DFT results

rhombohedral PbSnBr6 (space group R3) was studied in PBEsol+D3(BJ), where its V/N equals 31.2 A^3/atom. thortveitite-type Mg2As2O7 (space group C2/m) (under biaxial strain of +3% in the (010) plane) was studied in r2SCAN, where its V/N equals 12.2 A^3/atom. Measurements on unstrained Mg2As2O7 (C2/m) find a volume of 11.77 Å³/atom (diffraction). tetragonal In2GaAl3P6 (space group P-4m2) (under biaxial strain of -2% in the (110) plane) was studied in GFN1-xTB (tight binding), where its V/N equals 22.6 A^3/atom. tetragonal SrMo2Cr2O9 (space group I4/mmm) was studied in PBE+U, where its V/N equals 14.1 A^3/atom.